Within DFT-PBEsol, the (112̄0) surface plane of Ge₃SSeTe (space group P3m1) (thickness t = 4.0 Å) is found to have an E_vac − E_VBM of 5.0 eV.
Within HSE06@PBE, a freestanding sheet of AlGa₅Se₆ (remark: doubtful) is found to have an E_vac − E_VBM of 6.1 eV.
The (010) surface plane of m-HfO₂ (thickness t = 5.2 Å) was studied in revPBE, where its E_vac − E_VBM equals 3.6 eV.
A (11-20) film of TiO (about 8 Å thick, with Si for the outermost Ti) was studied in rVV10, where its E_vac − E_VBM equals 4.3 eV.
Within vdW-DF, the (112̄0) surface plane of Na₃LiS₄ (space group P6̄m2) (thickness t = 10.8 Å) is found to have an E_vac − E_VBM of 4.1 eV.
The (11-20) surface of ScInN2 (space group R-3m) (8.1 Å film) was studied in DFT-PBE, where its E_vac − E_VBM equals 3.7 eV.
Within DFT-PBE, the (100) surface plane of MgSiO₃ (space group C2/m) (thickness t = 18.9 Å) is found to have an E_vac − E_VBM of 7.7 eV.
Within HSE06@PBE, a freestanding sheet of AsPTe₃ (space group C2/m) (3-layer) is found to have an E_vac − E_VBM of 4.7 eV.
The (112̄0) surface plane of MgCdSe₂ (space group R3m) (thickness t = 6.4 Å) was studied in revPBE+D3(BJ), where its E_vac − E_VBM equals 5.7 eV.
Within DFT-PBE, the (001) surface plane of scheelite-type PbWO₄ (thickness t = 9.0 Å) is found to have an E_vac − E_VBM of 7.1 eV.
Within DFT (LDA), the (100) surface plane of In₅As₂Sb₃ (space group I4̄m2) (thickness t = 6.9 Å) is found to have an E_vac − E_VBM of 4.8 eV.
The (110) surface plane of zinc-blende CdTe (space group F4̄3m) (thickness t = 11.7 Å) was studied in HSE06@PBE, where its E_vac − E_VBM equals 5.7 eV. In the lab, it shows an ionisation energy of 5.8 eV ((110) face).
A freestanding sheet of Sn₂AsPCl₂ (space group Pm) (2-layer) was studied in DFT (LDA) (remark: doubtful), where its E_vac − E_VBM equals 4.7 eV.
Within DFT-r2SCAN, the (010) surface of YSc3InN5 (space group Imm2) (4.6 Å film) is found to have an E_vac − E_VBM of 3.8 eV.
Within rSCAN, the (11-20) surface of CuPt-ordered In2PAs (space group R3m) (6.3 Å film) is found to have an E_vac − E_VBM of 5.3 eV.
A (010) thin film of PbTe (thickness of about 8 Å, with substitution of the outermost Te by Se) was studied in DFT (LDA), where its E_vac − E_VBM equals 5.1 eV.
Within DFT-PBEsol, the (100) surface of LaCoSi (space group P4/nmm) (4.0 Å film) is found to have an E_vac − E_VBM of 3.1 eV.
Within DFT-PBE, a (001) film of ZrO2 (about 8 Å thick) is found to have an E_vac − E_VBM of 5.2 eV.
A sheet of HfTiS4 (space group P2/m) (2 layers) was studied in DFT-HSE06, where its E_vac − E_VBM equals 6.5 eV.
The (110) surface plane of HfGeTe₄ (space group Cmc2₁) (thickness t = 3.8 Å) was studied in HSE06@PBE, where its E_vac − E_VBM equals 5.4 eV.
Within rev-vdW-DF2, a freestanding sheet of Ge₂TeSe (space group Pmc2₁) (3-layer) (remark: doubtful) is found to have an E_vac − E_VBM of 4.3 eV.
Within HSE06@PBE, the (100) surface of Al5P3As2 (space group Imm2) (5.9 Å film) is found to have an E_vac − E_VBM of 5.9 eV.
Within DFT-PBEsol, the (100) surface of CdZn4SSe4 (space group Imm2) (8.0 Å film) is found to have an E_vac − E_VBM of 5.8 eV.
A freestanding sheet of BN (space group P6̄m2) (3-layer) was studied in HSE06@PBE, where its E_vac − E_VBM equals 6.6 eV.
The (001) surface plane of B1 LiCl (thickness t = 7.6 Å) was studied in DFT (LDA), where its E_vac − E_VBM equals 7.2 eV.
Within DFT (LDA), the (100) surface plane of BeAgGaS₃ (space group P1̄) (thickness t = 9.7 Å) is found to have an E_vac − E_VBM of 6.0 eV.
The (101) surface plane of Bi₂O₂Te (space group I4/mmm) (thickness t = 7.6 Å) was studied in PBE+D4, where its E_vac − E_VBM equals 4.1 eV.
The (110) surface plane of zinc-blende HgTe (thickness t = 11.8 Å) was studied in DFT-HSE06, where its E_vac − E_VBM equals 5.3 eV. In experiments on HgTe (F-43m), the ionisation energy is 5.5 eV (photoelectric threshold).
The (10-10) surface of Mg2ZnO3 (space group P-3m1) (7.8 Å film) was studied in DFT-PBEsol, where its E_vac − E_VBM equals 4.1 eV.
The (110) surface of AlSb (space group F-43m) (4.4 Å film) was studied in DFT (LDA), where its E_vac − E_VBM equals 5.3 eV. In experiments on the (110) surface of AlSb (F-43m), the ionisation energy is 5.15 eV (single crystal, (110) face, photoelectric threshold).
A freestanding sheet of HfSSe (space group C2/m) (2-layer) was studied in PBE+D3(BJ), where its E_vac − E_VBM equals 5.7 eV.
The (100) surface plane of Ga₅P₂As₃ (space group Imm2) (thickness t = 3.9 Å) was studied in PBEsol+D3, where its E_vac − E_VBM equals 5.4 eV.